orthorhombic Co1 In4 La1 in #63 by SevenNet-l3i5 (machine-learned potential) -> Hill-averaged shear modulus G$_H$ 13.74 GPa, Young's modulus (Voigt–Reuss–Hill average) 38.44 GPa, VRH Poisson's ratio 0.398, polycrystalline longitudinal sound velocity 3.241 km/s, shear sound speed (polycrystalline) 1.332 km/s, Debye temperature derived from elastic moduli 156.7 K
rhombohedral Cr1 Na1 Te2 in #166 by r2SCAN meta-GGA -> mass density 4.324 g/cm^3, average distance from each atom to its closest neighbor 2.808 Å, unit-cell parameter a 4.094 Å, c lattice constant 26.20 Å, mean bond length between the Na site and its 2 nearest neighbours 2.921 Å
tetragonal ordered Tl$_2$Cd$_{0.5}$Hg$_{0.5}$SiSe$_4$ in #111 by GW (G0W0 from r2SCAN) -> strong-absorption onset (α = 10 μm⁻¹) 2.625 eV, reflectivity R(λ = 589 nm) 27.15 %, index of refraction at 589 nm 3.176, index of refraction at 193 nm 1.805, imaginary part of the refractive index at 193 nm 2.000
orthorhombic Hf3 Ir2 Nb3 in #25 by HSE06 hybrid DFT -> mean density of states in a window of roughly ±0.2 eV centred on E$_F$ 0.570 states/eV per atom
trigonal S2 Se2 V1 Zr1 in #164, under an applied pressure of 2 GPa by LDA (VWN) -> magnetic moment 0.13 μ_B/atom
tetragonal Ag2 Bi2 O4 Se2 Zr1 in #139 by rev-vdW-DF2 -> theoretical band gap 0.62 eV
tetragonal Br2 Cl2 Cu1 Tl2 in #139 by MACE-MPA-0 (machine-learned potential) (remark: without LO-TO splitting) -> top zone-centre optical mode 190 cm^-1
rhombohedral Hg3 Pb4 S6 Se1 in #160, at the lattice parameters of Cd$_4$Hg$_3$S$_6$Se by r2SCAN meta-GGA (remark: doubtful: the gap is so narrow that the bands may be inverted) -> m$_h$* (harmonic average over directions) 1.239 m_e
rhombohedral In7 Pd2 Y3 in #166 by r2SCAN meta-GGA -> mean density of states in a window of roughly ±0.4 eV centred on E$_F$ 0.468 states/eV per atom
rhombohedral Bi1 La1 O6 Zn2 in #148 by DFT (PBEsol) -> average volume per atom 14.2 Å3/atom
hexagonal C2 Sn1 Ta4 Te1 in #187 by PET-MAD-S 1.6 (machine-learned potential) -> bulk modulus 166 GPa
orthorhombic Ag4 Ba1 Sr2 in #71 by DFT (PBEsol) -> mean density of states in a window of roughly ±0.2 eV centred on E$_F$ 0.485 states/eV per atom
cubic Cu3 Ge1 in #221, +0.75% shear, axes [001] and [110] by DFT (PBEsol) -> theoretical band gap 0.00 eV
orthorhombic ordered Hf$_{0.5}$Zr$_{0.5}$MoSi in #31 by HSE06 hybrid DFT -> theoretical band gap 0.00 eV
anatase TiO$_2$ in #141 by HSE06 hybrid DFT -> theoretical band gap 3.70 eV [experiment: band gap = 3.2 eV (anatase, bulk value)]
Cs2NaBiBr6 in Fm-3m by BEEF-vdW -> VRH Poisson's ratio 0.270, polycrystalline longitudinal sound velocity 2.537 km/s, shear sound speed (polycrystalline) 1.425 km/s, Debye temperature derived from elastic moduli 137.7 K
NpCl3 in P63/m by PBEsol+U -> average volume per atom 25.0 Å3/atom [experiment: volume = 25.36 Å³/atom (diffraction)]
CrB-type ScSi in #63, under an applied pressure of 4 GPa by vdW-DF -> average volume per atom 18.1 Å3/atom
triclinic C$_4$H$_5$BrN$_2$O in #2, (001) biaxial strain, ε$_∥$ = -3%, ε$_⊥$ = 0 by r2SCAN+D3(BJ) -> theoretical band gap 4.05 eV
Na2CdBr4 in Cmmm by DFT-LDA -> lowest zone-centre optic mode frequency (negative when imaginary) 48.76 cm^-1
tetragonal Al2 Bi1 La1 O6 in #123 by HSE06 hybrid DFT -> theoretical min. direct gap 4.567 eV
rhombohedral At2 Cl1 La1 in #160, (0001)-plane biaxial strain: +3% by rev-vdW-DF2 -> average volume per atom 40.2 Å3/atom
trigonal Ba1 Bi1 O6 Sb1 in #149 by r2SCAN meta-GGA -> ΔE$_f$ -1.83 eV atom⁻¹
tetragonal Al1 Ni2 V1 in #123, (001)-plane biaxial strain: -1% by DFT (PBEsol) (remark: without LO-TO splitting) -> top zone-centre optical mode 336 cm^-1